DFT results

compound & symmetry & system & functional & mean atomic volume [Å3/atom] & measured \\
\hline
RbScBr3 & P6_3/mmc & - & r2SCAN+rVV10 & 30.9 & - \\
Mg2CdZn2Se5 & I-4m2 & - & r2SCAN+rVV10 & 25.0 & - \\
Re7Co3 & P21 & - & r2SCAN & 13.4 & - \\
Ge2As2Te5 & P-3m1 & - & rev-vdW-DF2 & 27.5 & - \\
CaYF5 & C2/c & - & r2SCAN & 12.6 & - \\
perovskite NdCu3Mn4O12 & Im-3 & - & r2SCAN & 9.6 & - \\
Ba4TiP4 & P-43n & - & r2SCAN+rVV10 & 31.7 & volume = 31.70 Å³/atom (diffraction) \\
Mg3Te2Se & Cc & - & HSEsol & 30.4 & - \\
AlB2-type ScB2 & P6/mmm & no spin & r2SCAN & 10.1 & ScB2 (P6/mmm): volume = 10.08 Å³/atom (diffraction) \\
Sr3CdO4 & Pm-3m & - & r2SCAN & 16.1 & - \\
Fe6CoGe & I4/mmm & - & r2SCAN & 12.0 & - \\
Cu2PSe4 & I-42m & - & r2SCAN & 22.5 & - \\
Sr7Ag8Mg(AsO4)8 & Cm & - & HSE06 & 14.8 & - \\
SrMo2O5(SeO3)2 & P-1 & - & r2SCAN+rVV10 & 14.5 & volume = 14.75 Å³/atom (200 K, diffraction) \\
Sr5CaNb36O96 & C2 & - & r2SCAN & 12.9 & - \\
Sr3P2 & R-3 & - & HSE06 & 35.9 & - \\
ScInS3 & Cmc2_1 & - & r2SCAN & 24.1 & - \\
SrPrCu2Ge2 & P-3m1 & - & r2SCAN & 22.3 & - \\
Pd & Fm-3m & no spin & r2SCAN+rVV10 & 14.7 & Pd (Fm-3m): volume = 14.75 Å³/atom (diffraction) \\
La2Ag3Ga5 & P-4m2 & - & PBEsol & 20.1 & - \\
V3Mo2O12 & Pbcn & - & r2SCAN & 15.8 & - \\
Mg3Pd4In2 & R-3m & - & r2SCAN+rVV10 & 17.4 & - \\
monoclinic tungsten(VI) oxide & P2_1/c & - & r2SCAN & 13.4 & volume = 13.22 Å³/atom (diffraction) \\
Sr2SF2 & P-3m1 & - & r2SCAN & 20.7 & - \\